Crystal & Symmetry & System & Method & Remark & Result & expt. \\
\hline
ScInSi2O7 & C2 & neutral O vacancy (site 3 of 4), 33-atom cell, from the pure elements & DFT (PBEsol) & doubtful: it includes the strain energy of another functional's geometry & E$_{f}$ 5.23 eV & - \\
α-Si3N4 & P31c & Se substituting for N (site 3 of 4), 1 in 16 & r2SCAN+rVV10 & - & total spin moment m$_{s}$ of the cell 1 Bohr magnetons; largest on-site spin moment 0.189 Bohr magnetons & - \\
Al$_{3}$GaN$_{4}$ & P3m1, trigonal & neutral aluminum vacancy (VAl) (site 2 of 3), periodic cell with 32 atoms & PBE+D3(BJ) & doubtful: the moment doesn't fit the electron count, so bands are partly filled on this k-mesh & total spin moment m$_{s}$ of the cell 1.847 Bohr magnetons; largest on-site spin moment 0.374 Bohr magnetons & - \\
InI (indium monoiodide) & Cmcm, orthorhombic & (0 1 0) slab, 12.4 Å thick film & r2SCAN meta-GGA & - & ⟨d$_{NN}$⟩ 3.205 Å; slab thickness between the outermost nuclei 10.11 Å; min. internuclear distance 3.189 Å & - \\
Si$_{2}$CGe & R3m, rhombohedral & (11$\bar{2}$0) slab, 6.9 Å thick film & WC & doubtful: it includes the strain energy of another functional's geometry & γ$_{surf}$ 0.81 J m-2 & - \\
rock-salt scandium(III) nitride & - & - & HSE06 hybrid DFT & - & calculated energy band gap 0.90 eV & band gap 0.9 eV \\
Ge$_{2}$ZrTiO$_{8}$ & P2, monoclinic & - & MACE-MPA-0 (machine-learned potential) & - & heat of formation -2.50 eV per atom & - \\
rhombohedral dibismuth triselenide & R$\bar{3}$m, rhombohedral & 2D slab, 2L & r2SCAN+rVV10 & - & electron affinity χ 5.08 eV & - \\
In2GaPAs2 & Cm & neutral In vacancy (next to 3 As and 1 P), 36-atom cell, from the pure elements & PET-OMat-S (machine-learned potential) & - & E$_{f}$ 3.13 eV & - \\
TlNi$_{2}$S$_{2}$ & I4/mmm, tetragonal & (1 0 1) slab, 3.6 Å thick film & DFT (PBEsol) & - & γ$_{surf}$ 0.46 J m-2 & - \\
GeSi$_{3}$C$_{3}$Sn & P3m1, trigonal & (11$\bar{2}$0) slab, 6.7 Å thick film & PBE+D3 & doubtful: it includes the strain energy of another functional's geometry & γ$_{surf}$ 1.21 J m-2 & - \\
MoW$_{3}$SSe$_{7}$ & P3m1, trigonal & bismuth substitutional on tungsten (BiW) (site 3 of 3), 1/9 substitution & DFT-LDA & doubtful & total spin moment m$_{s}$ of the cell 0.003 Bohr magnetons; largest on-site spin moment 0.000 Bohr magnetons & - \\
SnSi$_{2}$Ge$_{3}$N$_{8}$ & Pm, monoclinic & - & PET-OMAD-S (machine-learned potential) & - & volume per atom 12.2 Å³/atom & - \\
NiPtFe$_{2}$ & Cmmm, orthorhombic & neutral platinum vacancy (VPt), periodic cell with 32 atoms & r2SCAN meta-GGA & - & mean outward relaxation of the nearest neighbours around the defect -0.055 Å; maximum change in position of a host atom 0.101 Å & - \\
Al$_{2}$Ga$_{2}$GeO$_{8}$ & C2/m, monoclinic & neutral oxygen vacancy (VO) (next to 2 Al and 1 Ge), 26-atom host supercell, chemical potentials taken from the elemental phases & r2SCAN+D3(BJ)-ATM & doubtful: it includes the strain energy of another functional's geometry & E$_{f}$ 5.86 eV & - \\
LaSi$_{2}$TaO$_{8}$ & I$\bar{4}$m2, tetragonal & - & DFT (PBE) & doubtful & average electron effective mass 2.38 m0 & - \\
Au (gold) & - & - & DFT (PBEsol) & - & volume per atom 17.0 Å³/atom & volume 16.88 Å³/atom (293 K, diffraction) \\
CoPtNi & P3m1 & Cu substituting for Pt, 1 in 9 & DFT (PBE) & - & D(E) averaged from about 0.4 eV below to about 0.4 eV above E$_{F}$ 1.222 states/eV per atom; degree of spin polarisation around E$_{F}$ -65.63 %; total spin moment m$_{s}$ of the cell 24.48 Bohr magnetons; largest on-site spin moment 1.898 Bohr magnetons & - \\
Ba2CuHgS4 & P4/mmm & neutral Cu vacancy, 32-atom cell & r2SCAN meta-GGA & doubtful & D(E) averaged from about 0.4 eV below to about 0.4 eV above E$_{F}$ 0.180 states/eV per atom & - \\
CuO (copper monoxide) & P4$_{2}$/mmc, tetragonal & neutral hydrogen interstitial (H$_\text{i}$), periodic cell with 32 atoms & DFT (PBEsol) & - & D(E) averaged from about 0.4 eV below to about 0.4 eV above E$_{F}$ 0.523 states/eV per atom & - \\
orthorhombic germanium(II) sulfide & - & 2D slab, 2L & vdW-DF-C09 & - & cleaving energy 0.69 J m-2 & - \\
β-plumbous fluoride & - & (1 1 1) slab, 6.9 Å thick film & DFT (PBE) & - & ⟨d$_{NN}$⟩ 2.438 Å; slab thickness between the outermost nuclei 4.691 Å & - \\
BaSrTi$_{2}$O$_{6}$ (BST 50/50) & I4mm, tetragonal & - & DFT (PBE) & - & calculated energy band gap 1.84 eV & BaSrTi2O6 (alloy, Pm-3m): band gap 3.46 eV (film, optical absorption edge) \\
AlBNP & P3m1, trigonal & (11$\bar{2}$0) slab, 7.9 Å thick film & HSE06@PBE & - & electron affinity χ 3.18 eV & - \\
TaNbVN3 & R3 & Bi substituting for Ta, 1 in 4 & r2SCAN meta-GGA & - & lattice constant a 5.049 Å; cell parameter along the c axis 8.587 Å; avg. dopant–NN distance (6 neighbors) 2.394 Å; relative variation of the volume per atom 3.822 % & - \\
wolframite-type manganese(II) molybdate & P2/c, monoclinic & gallium substitutional on manganese (GaMn), 1/4 substitution & DFT (PBE) & not the ground state & calculated widest band gap in the vicinity of the Fermi level 0.274 eV; calculated HOMO-LUMO energy gap ΔE$_{HL}$ 0.000 eV & - \\
ScTiFe2O6 & R3 & - & MACE-MPA-0 (machine-learned potential) & not the ground state & polycrystalline transverse sound velocity 3.175 km s⁻¹; Debye characteristic temperature from elastic data 475.5 K & - \\
Ga$_{2}$Al$_{4}$ZnAgHf$_{4}$ & P$\bar{1}$, triclinic & - & DFT (PBE) & - & volume per atom 17.3 Å³/atom & - \\
ZnO (zinc monoxide) & - & (10$\bar{1}$0) slab, 11.2 Å thick film & DFT-LDA & - & electron affinity χ 5.04 eV & electron affinity 4.6 eV ((10-10) face) \\
MnVSi2 & P21 & - & PET-OMat-S (machine-learned potential) & - & G$_{VRH}$ 101.0 GPa; Young's modulus (Voigt–Reuss–Hill average) 252.1 GPa & - \\
B2 NiMn & Pm-3m & - & DFT (PBEsol) & - & lattice constant a 2.869 Å & a = 2.97 Å (β, cubic, powder, precipitate isolated from aged Fe-Ni-Mn martensite, X-ray diffraction) \\
Ga$_{2}$NbSc & - & thin film exposing the (110) face, approx. thickness 8 Å, Ta instead of the outermost Nb & WC & - & D(E) averaged from about 0.2 eV below to about 0.2 eV above E$_{F}$ 0.748 states/eV per atom & - \\